First-principles data

SiSn [I2_12_12_1]
functional: PBEsol
bulk modulus: 62 GPa

Na5LiSe6 [P-62m], under 3 GPa
functional: optB86b-vdW
calculated band gap: 0.0 eV

IrO2, sheet, ε_biax = +0.5% in plane
functional: MACE-MPA-0 (machine-learned potential)
remark: without LO-TO splitting
highest zone-center phonon: 484 cm⁻¹

Nd2NiO4 [I4/mmm]
functional: SevenNet-0 (machine-learned potential)
volume: 14 Å³ per atom
expt.: volume = 12.96 Å³/atom (diffraction)